Computed values

Within r2SCAN meta-GGA, Ca2ZrO4 in C2/m is found to have a net spin moment of 0.00 μ_B/atom.

Ti8Rh7Al15 in Imm2 was studied in r2SCAN meta-GGA, where its modulus of rigidity equals 94 GPa and its Young's modulus equals 236 GPa.

Within r2SCAN+U with independent particles and r2SCAN+U's gap, at long wavelengths, V3O5 in P2/c is found to have a long-wavelength birefringence in the independent-particle approximation of 0.454 and a long-wavelength refractive index (IPA) of 3.11.

The (100) surface plane of antiperovskite Ca3SnO was studied in r2SCAN meta-GGA (remark: may be polar), where its specific surface energy equals 1.08 J/m².

Hf2AsTe2 in R-3m was studied in Meep, on r2SCAN, where its contrast for dense lines and spaces on the mask equals 96.4 % and its reticle-induced offset in best focus between two pitches equals 5.9 nm.

LaNiAg in Cmcm was studied in r2SCAN, with independent particles, where its 248 nm k value of the film equals 2.20 and its thin-film refractive index (n) at λ = 248 nm equals 1.39.

Within r2SCAN+rVV10, In2Ga3As3S3 in Pmm2 is found to have a modulus of rigidity of 23 GPa and a Young's modulus of 58 GPa.

Within r2SCAN meta-GGA, the (001) surface of CaMg4Zn in Pmma is found to have a specific surface energy of 0.72 J/m².

Within r2SCAN meta-GGA, ScTi in P-6m2 is found to have an rms group velocity of electrons at the Fermi energy of 2.09 10⁵ m/s, an a-axis plasma frequency of 2.50 eV, a plasma frequency for light polarized along b of 2.50 eV and a plasma frequency ω_p along c of 2.60 eV.

Within r2SCAN+rVV10, Mg2Ge3O8 in C2/m is found to have a formation energy from the elements of -2.25 eV/atom.

TmY15O24 in C2 was studied in r2SCAN meta-GGA, where its formation energy from the elements equals -3.88 eV/atom.

Within r2SCAN+rVV10, without spin-orbit coupling, over all directions, ordered Sn0.5Ge0.5O2 in I-4 is found to have a conduction-band effective mass of 0.49 m0.

Within r2SCAN meta-GGA, MgAlSi in Pnma is found to have a net spin moment of 0.00 μ_B/atom.

Within r2SCAN+rVV10, the (10-17) surface plane of AgSb3 in R-3m (remark: perhaps lowered by a distortion) is found to have a specific surface energy of 0.56 J/m².

NdBi2O4Cl in P4/mmm was studied in r2SCAN+rVV10, where its modulus of rigidity equals 39 GPa and its Young's modulus equals 100 GPa.

Within r2SCAN meta-GGA, the (001) surface of Tb2Mg in I4/mmm is found to have a specific surface energy of 0.92 J/m².

Within r2SCAN meta-GGA, pyrochlore Pt2In2O7 is found to have a highest principal lattice thermal conductivity (LTC) at 300 K from an r2SCAN phonon BTE calculation of 15.87 W m-1 K-1.

Within Boltzmann equation in r2SCAN+U, with Ba's mass set to 39.1, BaNi2(AsO4)2 in R-3 (temperature: 300, mass of: Ba, mass: 39.1) is found to have an average frequency-normalised phonon broadening at 300 K from Boltzmann transport in r2SCAN+U with a modified mass for one element of 1.91 %, a coherence fraction κ_C/κ_L at 300 K (r2SCAN+U, BTE, one element's mass changed) of 7.11 %, a 4ph share of the total scattering rate of heat-carrying phonons at 300 K (r2SCAN+U phonon BTE, mass substitution on one element) of 10.5 % and a Λ_50 at 300 K (phonon BTE, r2SCAN+U, mass of one element changed) of 21.5 nm.

Ba4In2Te2Se5 in Imm2 (temperature: 600, bands: hse06, carriers: electrons, doping: 19) was studied in strained cells' levels (r2SCAN, without spin-orbit coupling), where its electron DP constant equals 2.8 eV.

Ca2PdPt2 in Immm was studied in r2SCAN meta-GGA, where its net spin moment equals 0.00 μ_B/atom.

tetradymite-type Sb2Te2Se (temperature: 300) was studied in Boltzmann equation in the hybrid HSE06+D3, where its direction-averaged lattice thermal conductivity κ_lat at 300 K from the HSE06 phonon BTE equals 2.36 W m-1 K-1, its smallest eigenvalue of κ_lat (HSE06, phonon BTE, T = 300 K) equals 0.70 W m-1 K-1, its highest-to-lowest directional ratio of lattice thermal conductivity κ_l at 300 K obtained by solving the BTE with HSE06 equals 4.55, its mean frequency-normalised phonon linewidth at 300 K from HSE06 Boltzmann transport equals 2.50 % and its coherence (tunnelling) conductivity normalised to total κ_L at 300 K (HSE06 + BTE) equals 6.00 %.

Li2CoTi3(PO4)6 in R3 was studied in r2SCAN+U, where its density equals 2.97 g cm⁻³, its energy above the lowest-energy combination of other phases equals 41 meV/atom and its density of states at the Fermi level equals 0.16 per eV per atom.

Mn2Pd4InSb in R-3m was studied in Meep, on r2SCAN, where its contrast for dense lines and spaces on the mask equals 97.1 % and its reticle-induced offset in best focus between two pitches equals 6.6 nm.

In3SnO6 in R-3 was studied in r2SCAN meta-GGA, where its r2SCAN-calculated λ × mean-squared phonon energy equals 511 meV² and its Allen-Dynes logarithmic average frequency ω_ln calculated with the r2SCAN functional equals 38.7 meV.

Within a learned potential, Ti4CN3 in R-3m (pair: C N) is found to have a ML-potential energy change for the most favourable interchange of two atoms (ML-relaxed cells, not DFT-relaxed) of -0.20 eV and a lowest alternative site-ordering energy with the crystal as zero, by MLIP on cells optimised with the MLIP and not DFT (smallest cells, or any cell when clearly below zero) of -13 meV/atom.

Within r2SCAN, with independent particles, NbTe2 in P63mc (gap: HSE06, wavelength: 365, period: 100, width: 30, height: 150) is found to have a thin-film refractive index (n) at λ = 365 nm of 3.93 and a 365 nm k value of the film of 1.86.

BaMo2O4(AsO4)2 in P21/c was studied in r2SCAN meta-GGA, where its density equals 4.50 g cm⁻³, its energy above the lowest-energy combination of other phases equals -3 meV/atom and its E_coh equals 5.12 eV/atom.

Within DD-r2SCANH with spin-orbit coupling, Ga2AlN3 in Cmc21 is found to have a calculated bandgap of 4.69 eV. In experiments on Ga2AlN3 (alloy, P63mc), the band gap is 4.09 eV (film, photoluminescence peak).

tetra-auricupride (CuAu) was studied in r2SCAN meta-GGA, where its volume per atom equals 14.5 Å^3/atom. In experiments on it, the volume is 14.39 Å³/atom (diffraction).

Within r2SCAN meta-GGA, Ti4CN in P2_1/c is found to have an rms group velocity of electrons at the Fermi energy of 3.27 10⁵ m/s, an a-axis plasma frequency of 3.35 eV, a plasma frequency for light polarized along b of 3.49 eV and a plasma frequency ω_p along c of 3.31 eV.

YAlCO in R-3m was studied in rev-vdW-DF2, where its net spin moment equals 0.00 μ_B/atom.

Ca2BiF in P2_1/c was studied in r2SCAN+rVV10, where its modulus of rigidity equals 25 GPa and its Young's modulus equals 63 GPa.